Calculated properties

La2RhIr3Si4 (P-4m2)
functional: r²SCAN
principal EFG component V_zz at the Rh site: 1.83 ×10²¹ V/m²

Sc2Fe (I4/mmm)
functional: r²SCAN + spin-orbit coupling
magnetocrystalline anisotropy coefficient: 0.0053 MJ/m³
magnetic anisotropy energy (MAE): 0.0018 meV per magnetic atom

orthorhombic Ru2Mn (No. 63)
functional: r²SCAN + spin-orbit coupling
μ_orb of Mn (spins ∥ [1 −0.20 0]): 0.027 μ_B
local orbital moment on Mn for spin quantisation along the c axis: 0.025 μ_B

half-Heusler NiTiSb
functional: revTPSS
formation enthalpy: -0.52 eV per atom

HfIrGa (P-62m)
functional: r²SCAN
Curie temperature (Tc): 37 K

tetragonal Mg4Ba9N (No. 87)
functional: r²SCAN
absolute value of eQV_zz/h at the nitrogen nucleus: 1.37 MHz
highest N NQR frequency: 1.03 MHz

triclinic VCr4KSe8 (No. 2)
functional: r²SCAN
formation enthalpy: -0.96 eV per atom

SrYCuTeS2 (Cmcm)
functional: r²SCAN + spin-orbit coupling
remark: The undoped crystal's own electrons and holes change the coefficient by 10 μV/K or more up to 10¹⁸ per cm³ at 900 K, and the second set's often at heavier doping and lower temperature too. Those values hang on the gap, and on giving electrons and holes the same relaxation time. r2SCAN usually makes a gap too narrow. HSE06 gives these bands a gap of 1.42 eV
Seebeck coefficient along c at zero doping and T = 900 K: 21 μV K⁻¹

monolayer BiOBr on Bi(0001)
functional: r²SCAN+rVV10 with HSE06 band edges
remark: this method failed a lab check: a barrier's change between two contacts, against spectra
n-type Schottky barrier: -0.412 eV

spinel zinc cobaltite, geometry optimized at the r²SCAN+U level
functional: G₀W₀@HSE06
calculated lowest direct bandgap: 4.07 eV
lab value: ZnCo2O4 (Fd-3m): optical gap = 2.26 eV (film, optical transmission)

Ag3F4 (I4/mmm)
functional: r²SCAN
Curie temperature (Tc): 95 K

orthorhombic TiK2SeS2 (No. 63)
functional: r²SCAN+rVV10 shifted to the HSE06 gap
calculated E_onset − E_g: 0.07 eV
α at 589 nm (direct transitions only): 4.1 per μm